We ran HSE06@PBE on the (110) cubic double perovskite BYNO surface (6.0 Å film) and found that its calculated E_gap is 3.67 eV. Experiment gives bulk Ba2YNbO6 (Fm-3m) a band gap of 3.8 eV (powder, diffuse reflectance).
We ran rVV10 on the (100) LaMnSi surface (#129) (8.0 Å film) and found that its E_vac − EF is 3.18 eV. Experiment gives LaMnSi (P4/nmm) a work function of 3.2 eV.
When Ti3Mo2WSe12 (#189) is calculated with LDA+SOC (remark: doubtful: it includes the strain energy of another functional's geometry), the E_f is -0.83 eV atom⁻¹.
We ran PET-MAD-S 1.6 (machine-learned potential) on the (010) In2AlAs3 surface (#44) (12.6 Å film) and found that its surface energy γ is 0.59 J/m2.
We ran LDA on the (0001) facet of low quartz (silica) (9.1 Å film) (remark: doubtful: it includes the strain energy of another functional's geometry) and found that its surface energy γ is 2.48 J/m2. In the lab, SiO2 (quartz, P3121) shows a mean surface energy of 0.78 J/m² (powder).
When the (11-20) NbVC surface (#156) (4.5 Å film) is calculated with GGA-PBEsol, the mean distance to the closest neighbouring atom is 2.006 Å, the film thickness measured between the outermost atomic centers is 2.932 Å and the minimum atomic pair distance r_min is 1.951 Å.
We ran GGA-PBE on S_Cl (site 3 of 3) in Cs5RbCl6 (#164) (1 in 18) and found that its M_tot per cell is 1 Bohr magnetons and its max. atomic spin moment ms is 0.969 Bohr magnetons.
When Mn_Ti in Hf2TiCN2 (#164) (1 in 4) is calculated with SevenNet-l3i5 (machine-learned potential), the substitutional energy is 3.29 eV.
When Mg2BVO6 (#146) is calculated with GGA-PBEsol, the lattice constant a is 4.809 Å and the lattice parameter c is 14.23 Å.
We ran GGA-PBE on V_In (q = 0) (site 3 of 3) in ordered In1.5Ga0.5O3 (#146) (40-atom cell) and found that its calculated width of the largest electronic gap close to EF is 0.857 eV and its calculated energy gap between occupied and unoccupied states is 0.069 eV.
When zinc blende Si0.5Ge0.5 (#216) is calculated with HSE, the calculated E_gap is 1.09 eV. When Si0.5Ge0.5 (alloy, amorphous) is measured, the optical gap is 1.45 eV (film, hydrogenated a-Si,Ge:H, about 50 at.% Ge, glow discharge, Tauc plot).
We ran LDA on the (010) surface of HfZrO4 (Pc) (10.1 Å film) and found that its electron affinity is 3.86 eV.
We ran PW91 on O_i (q = 0) in Ca3LaSi8 (#115) (24-atom cell) and found that its average DOS within approximately ±0.4 eV of the Fermi level is 0.289 states/eV per atom.
We ran revTPSS on a two-dimensional crystal of 2H-tungsten ditelluride (#194) (2 layers) and found that its calculated E_gap is 1.03 eV. Measurements on WTe2 (1T', 6-layer polytype) find a band gap of 0.06 eV (quantum spin Hall monolayer on bilayer graphene/6H-SiC, scanning tunneling spectroscopy).
When Sb_In (q = 0) (next to 1 As and 3 Sb) in ordered InAs0.5Sb0.5 (#156) (36-atom cell, from the pure elements) is calculated with r²SCAN (remark: doubtful), the formation enthalpy is 1.70 eV.
When AsSbSTe2 (#12) is calculated with GGA-PBE, the minimum atomic pair distance r_min is 2.411 Å.
When molybdenum tetraboride (#71) is calculated with r²SCAN, the cell volume per atom is 8.5 A^3/atom.
We ran GGA-PBEsol on Mg3CdZn2S6 (C2) and found that its electron effective mass m* is 0.21 m0.
We ran r²SCAN on a neutral H interstitial in CaHgBi (F-43m) (24-atom cell) and found that its average DOS within approximately ±0.4 eV of the Fermi level is 0.468 states/eV per atom.
We ran GGA-PBEsol on TlIn3S4 (#121) and found that its highest Gamma-point phonon wavenumber of the calculated cell is 315.2 1/cm.
We ran PET-OMat-S (machine-learned potential) on NiAl7 (P-6m2) and found that its Voigt–Reuss–Hill shear modulus is 10.60 GPa, its Hill Young's modulus EH is 30.51 GPa, its c11 is 125.6 GPa, its c12 is 75.56 GPa, its c13 is 59.95 GPa and its c33 is 117.2 GPa.
When Ag_Al (q = 0) in silver aluminum telluride (#166) (52-atom cell, from the pure elements) is calculated with r²SCAN, the formation enthalpy is 1.03 eV.
We ran GGA-PBEsol on ordered Sc0.5In0.5N (#166) and found that its static relative permittivity is 43.0.
We ran GGA-PBEsol on CoAl2 (#139) and found that its lattice constant a is 3.011 Å, its lattice parameter c is 8.313 Å, its theoretical density is 4.976 g/cm³, its mean distance to the closest neighbouring atom is 2.480 Å and its minimum atomic pair distance r_min is 2.480 Å.